compound; space group; case; theory; remark; calculated direct band gap [eV]; measured
CuCsS6; P-1; on the r2SCAN+rVV10 structure; HSE06 with spin-orbit coupling; -; 2.03; band gap = 2.2 eV
NaCl-type BaTe; -; -; RPBE; -; 2.20; -
beta-AlK3F6; -; -; DFT (r2SCAN); -; 7.64; -
InSb2S4Cl; C2/m; on the r2SCAN+rVV10 structure; QSGW; -; 2.70; band gap = 1.8 eV (UV-vis diffuse reflectance)
K3SmAs2S8; C2/c; on the r2SCAN+rVV10 structure; B3LYP; 4f levels left out; 3.22; band gap = 2.2 eV (UV/vis/NIR spectroscopy)
orthorhombic perovskite HfSrO3; Pnma; on the r2SCAN structure; mBJ; -; 6.04; HfSrO3 (Pnma): band gap = 6.1 eV (film, spectroscopic ellipsometry)
W2BiSmO9; Pnma; on the r2SCAN structure; r2SCANh; 4f levels left out; 4.41; -
AuCdCsS2; Cmme; -; HSE06, corrected for spin-orbit coupling; -; 3.28; -
alpha-quartz-type GaAsO4; P3121; -; SCAN; -; 4.03; -
orthorhombic YFeO3; Pnma; on the r2SCAN+U structure; CAM-B3LYP; -; 6.74; band gap = 2.6 eV
sodium beta-alumina (Al11NaO17); -; -; vdW-DF2; -; 4.25; band gap = 6.0 eV (β-alumina)
Sc2ZnS4; Fd-3m; on the r2SCAN structure; DD-RSH-CAM with spin-orbit coupling; -; 2.00; optical gap = 2.1 eV (at 300 K, by optical measurement)